First-principles data

Crystal	Space group	Method	Remark	Theoretical band gap [eV]	measured
NaCu2NbS4	Ama2	DFT-HSE06	-	2.70	-
YRu2	P63/mmc	DFT-PBEsol	-	0.00	band gap = 0 eV (C14, a metal, no gap)
Sr5Ta4O15	#164	DFT-HSE06	-	4.48	band gap = 4.51 eV (powder, optical absorption)
Y8MgSc18N27	#164	r2SCANh	-	0.00	-
stannite-type CZGS	-	DFT-HSE06	-	1.70	band gap = 2.25 eV (stannite, 300 K, direct)
Zn3BeTe4	I-42m	DFT-HSE06	-	2.79	-
Cd5OS4	#82	HSE06+D3	-	1.79	-
KNd2NbO6	#12	DFT-r2SCAN	4f levels left out	4.09	-